At the PET-OMat-S (machine-learned potential) level, Rb4Au6S5 (P31m) (remark: without LO-TO splitting) shows a top optical phonon of 342 cm-1.
At the SevenNet-0 (machine-learned potential) level, As2 Ga2 In3 P3 (#160) (4 GPa) (remark: without LO-TO splitting) shows a top optical phonon of 344 cm-1.
At the rigid-ion Morse (force field) level, O6 Si2 Ti1 (#21) (2 GPa) (remark: without LO-TO splitting) shows a top optical phonon of 1088 cm-1.
At the MACE-MPA-0 (machine-learned potential) level, Ba1 Hf3 O6 (#123) (remark: without LO-TO splitting) shows a top optical phonon of 722 cm-1.
According to DFT-PBEsol, Ge1 N2 Zr1 (#123) (remark: without LO-TO splitting) has a top optical phonon of 457 cm-1.
According to GFN1-xTB (tight binding), S8 V1 W3 (#25) (remark: without LO-TO splitting) has a top optical phonon of 450 cm-1.
According to rigid-ion Morse (force field), rutile tin(IV) oxide (#136) (-0.8% axial strain in the [001] direction) (remark: without LO-TO splitting) has a top optical phonon of 859 cm-1. As measured, unstrained SnO2 (rutile, P42/mnm) has a highest zone-centre phonon of 779.2 cm⁻¹ (powder, Raman).
According to DFT-PBE, a sheet of GeBiSbTe4 (-1% biaxial strain in its plane) (remark: without LO-TO splitting) has a top optical phonon of 182 cm-1.
At the DFT (LDA) level, Bi1 C2 V1 (#160) (remark: without LO-TO splitting) shows a top optical phonon of 732 cm-1.
At the DFT-PBEsol level, B2Al3P4As (R3m) (remark: without LO-TO splitting) shows a top optical phonon of 707 cm-1.
At the GFN1-xTB (tight binding) level, MoZrSe4 (P-6m2) (+2% biaxial strain in the (0001) plane, other dimensions held) (remark: doubtful: it relaxed to a cell whose proportions differ from the given one's by over 8%; without LO-TO splitting) shows a top optical phonon of 258 cm-1.
According to DFT-PBEsol, ordered Sc0.5Al0.5N (#123) (remark: without LO-TO splitting) has a top optical phonon of 630 cm-1.